First-principles data

Q: What does DFT-PBEsol give for InGa3Al2P2As4 [P1]?
A: The energy difference ΔE with respect to the P1 arrangement having 50% dissimilar-atom pairs is 1.580 meV per atom.

Q: What does DFT-HSE06 give for Ni3SO6 [R3, rhombohedral] (remark: not the ground state)?
A: The calculated E_gap is 3.02 eV.

Q: What does DFT-PBEsol give for ScGaAl2N4 [Pm] (+1.5% biaxial strain in the (010) plane)?
A: The total (electronic + ionic) dielectric constant is 10.8.

Task: estimate the DFT-r2SCAN result for Pb2ZrSnO6 [P4/mmm, tetragonal] (pressure: 16 GPa).
Answer: cell volume per atom 13.0 Å³ per atom

Task: estimate the DFT-PBEsol result for Cu3Au-type HfRh3 (pressure: 20 GPa).
Answer: lowest Γ-point phonon frequency excluding acoustic modes (imaginary reported as negative) 159.9 cm^-1

Task: estimate the DFT (LDA) result for Sc2GaN3 [P-3m1, trigonal].
Answer: harmonic mean of the directional hole effective masses 0.657 mₑ

Task: estimate the DFT-PBEsol result for a free-standing 2D crystal of HfTaSn2S8 (biaxial strain ε∥ = -0.75%).
Answer: work function Φ 5.67 eV

Task: estimate the rVV10 result for NbO2 [Pa-3].
Answer: calculated E_gap 0.00 eV
Measurements on NbO2 (I41/a) find a band gap of 0.88 eV.

Q: What does WC give for Pb2CO3Br2 [P4/mbm] (at 7.5 GPa)?
A: The calculated E_gap is 2.61 eV.

Task: estimate the PBE+U result for Ba2CuCo2O5 [Immm, orthorhombic].
Answer: ΔEf -1.87 eV atom⁻¹

Task: estimate the PET-OMat-S (machine-learned potential) result for CoNi2Si6 [Immm, orthorhombic] ((001)-plane biaxial strain: +1.5%).
Answer: strain energy per atom 3.916 meV per atom and mean biaxial stress (tension positive) 3.099 GPa

Q: What does DFT-r2SCAN give for a sheet of Ca2CuO2Br2?
A: The calculated E_gap is 0.00 eV.

Task: estimate the PET-OMat-S+D3(BJ) (machine-learned potential) result for MgZn5O6 [P3m1, trigonal] (ε = +3% along [1-100], all other strain components zero).
Answer: strain energy per atom 6.316 meV per atom and uniaxial normal stress (compression negative) 5.566 GPa

Q: What does vdW-DF-C09 give for BaPtP [P213, cubic] (-3% strain applied along the [111] axis)?
A: The density of electronic states g(E) within roughly 0.4 eV on either side of the Fermi level is 0.399 states/eV per atom.

Q: What does DFT-PBEsol give for ordered K0.5Li0.5BiO3 [R32, rhombohedral] (pressure: 3 GPa)?
A: The relative change in volume ΔV/V0 is -2.802 %.

Q: What does DFT (LDA) give for CuAu-ordered In0.5Ga0.5Sb [P-4m2, tetragonal] ((001)-plane biaxial strain: -1%)?
A: The lowest Γ-point phonon frequency excluding acoustic modes (imaginary reported as negative) is 40.43 cm^-1.

Q: What does LAK give for NiCu [Fdd2, orthorhombic] (remark: doubtful)?
A: The density of electronic states g(E) within roughly 0.4 eV on either side of the Fermi level is 0.729 states/eV per atom and the spin polarisation in the vicinity of the Fermi level is -57.78 %.

Task: estimate the PET-OMat-S (machine-learned potential) result for InBAsSb [R3m, rhombohedral] (pressure: 1 GPa).
Answer: cell volume per atom 21.5 Å³ per atom

Task: estimate the PET-OMAD-S (machine-learned potential) result for La2Sc2Si3 [P-6m2, hexagonal].
Answer: G_VRH 3.27 GPa, E_Hill 9.62 GPa, C11 62.67 GPa, C12 60.87 GPa, C13 42.27 GPa and C33 96.56 GPa

Task: estimate the DFT-PBE result for Zn4WO7 [F-43m, cubic] ((111) biaxial strain, ε∥ = +2%, ε⊥ = 0) (remark: doubtful: it includes the strain energy of another functional's geometry).
Answer: strain energy per atom -33.98 meV per atom

Task: estimate the DFT-PBEsol result for PbBr2 [P42/mnm, tetragonal] ((001) biaxial strain, ε∥ = +1%, ε⊥ = 0).
Answer: mean NN distance 3.020 Å, min. Br–1NN distance 3.020 Å and longest Br–neighbour distance in the first coordination sphere 3.029 Å

Task: estimate the DFT-PBE result for ordered Sc0.75In0.25N [C2/m, monoclinic] (-1.5% strain applied along the [001] axis).
Answer: harmonic mean of the directional hole effective masses 0.533 mₑ, strain energy per atom 2.839 meV per atom and uniaxial normal stress (compression negative) -5.099 GPa

Task: estimate the DFT-r2SCAN result for MoSiC2 [P3m1, trigonal] ((0001)-plane biaxial strain: +0.75%).
Answer: density of electronic states g(E) within roughly 0.2 eV on either side of the Fermi level 0.433 states/eV per atom, strain energy per atom 1.607 meV per atom and mean biaxial stress (tension positive) 3.043 GPa

Q: What does DFT-PBEsol give for Ga2O3 [Pbcn] (-1.2% biaxial strain in the (001) plane)?
A: The cell volume per atom is 9.3 Å³ per atom.
Measurements on unstrained Ga2O3 (C2/m) find a volume of 10.44 Å³/atom (273 K, diffraction).